Calculations on Si: the Si(001) surface with 1 N, 1 O and 1 Si added, structure aa0050 with r2SCAN yield an energy difference ΔE with respect to the starting configuration of -1.28 eV.
Calculations on BrCd (No. 164) with r2SCAN+rVV10 yield a volume of 30.5 A^3/atom.
Calculations on rocksalt CaO with r2SCAN+rVV10 yield a volume of 13.7 A^3/atom. In the lab, CaO (Fm-3m) shows a volume of 13.92 Å³/atom (298 K, diffraction).
Calculations on AlAs with 20% GaAs, doped with 10^19 cm⁻³ Cd and 10^18.7 cm⁻³ Te, grown at 900 °C with anion share 0.85 with r2SCAN yield a log10 of the free hole concentration p in cm⁻³ of 17.89, a common logarithm of the solubility per cubic centimeter of 19.30 and a thermodynamic supersaturation of -0.0238 eV.
Calculations on rocksalt ClTl with r2SCAN+rVV10 yield a calculated density of 6.18 g/cc, an energy relative to competing phases of 38 meV per atom and a cohesive energy of the solid of 3.01 eV per atom. In experiments on ClTl (Fm-3m), the density is 6.37 g/cm³ (NaCl structure). In experiments on ClTl (Pm-3m), the cohesive energy is 121.7 kcal/mol.
Calculations on Te3Ti (No. 11) with rev-vdW-DF2 yield a ΔH_f of -0.42 eV per atom.
With r2SCAN, we obtain for CuSe (No. 129) a volume of 19.6 A^3/atom. As measured, CuSe (P63/mmc) has a volume of 19.31 Å³/atom (diffraction).
Calculations on AlAs2LiO7 (No. 5) with NEVPT2 yield an energy of the ⁴T2 crystal-field band of trivalent chromium of 2.11 eV and a ⁴A2→⁴T1(F) transition energy of Cr³⁺ of 3.13 eV.
Calculations on FNZn2 (No. 33) with an optimally tuned hybrid with spin-orbit coupling yield a calculated energy band gap of 2.97 eV. In the lab, FNZn2 (phase not stated) shows a band gap of 2.8 eV.
With r2SCAN, we obtain for Ac2As2O7 (No. 6) a calculated energy band gap of 3.69 eV.
Calculations on Be3KLaO5 (No. 143) with r2SCAN+rVV10 yield a calculated density of 3.85 g/cc and a cohesive energy of the solid of 5.98 eV per atom.
With PBE, we obtain for Ba2Bi3 (No. 71) a magnetic moment of 0.00 μ_B/atom.
Calculations on Ca2CoMnSi2 (No. 115) (spin polarisation off) with r2SCAN yield a ΔH_f of -0.33 eV per atom.
With PBEsol, we obtain for the Si(110) substrate coated successively with 2-plane ZnS, P and Ag a log10 of the gap-state density at midgap of 13.54 per eV and cm² and an ideal work of adhesion of 1.18 J m⁻².
Calculations on the (112) surface of Li2BaO2 (I4/mcm) with r2SCAN yield a surface formation energy of 0.66 J m⁻².
With PBE, we obtain for Ru (10-12) twin with two B a γ_GB of -0.445 J m⁻², an ideal work of adhesion of 5.05 J m⁻², an embrittling potency ΔE_emb of 0.397 eV per solute and a segregation energy ΔE_seg for the least favourably bound solute atom of -1.89 eV.
Calculations on AlCsSe2 (No. 15) with r2SCAN yield an electronic contribution to the dielectric constant from r2SCAN of 3.63.
Calculations on the (103) surface of CsNi2S2 (I4/mmm) with PBE yield a work function of 3.38 eV.
With HSE06, we obtain for O2ScTeY (No. 107) a volume of 17.6 A^3/atom.
Calculations on LaO6Sr2V (No. 36) with r2SCAN yield a volume of 16.4 A^3/atom.
Calculations on the (331) surface of LiPaRh2 (Fm-3m) with r2SCAN yield a surface formation energy of 1.08 J m⁻².
Calculations on the (0001) surface of K2Pd7Sb2 (P321) with r2SCAN+rVV10 yield a work function of 2.52 eV.
With r2SCAN, we obtain for NbTi (No. 221) a calculated density of 6.60 g/cc, a cohesive energy of the solid of 5.47 eV per atom and an electronic density of states at the Fermi level N(E_F) of 1.33 per eV per atom.
With r2SCAN, we obtain for a (10-11) slab of Mg2Ni3Si Laves phase (alternate slab termination, spin-restricted) a surface formation energy of 1.92 J m⁻².